Simulation summary

Within vdW-DF2, cubic Laves phase V2Hf (remark: from a calculation that gave no moduli) is found to have an elastic constant C11 of 133 GPa, an elastic constant C12 of 137 GPa, an elastic constant C13 of 137 GPa, an elastic constant C33 of 133 GPa, an elastic constant C44 of 0.1 GPa and an elastic constant C66 of 0.1 GPa. In experiments on it, the C11 is 128 GPa (Laves C15, 200 K), the C12 is 102 GPa (Laves C15, 200 K) and the C44 is 17 GPa (200 K, sound velocity).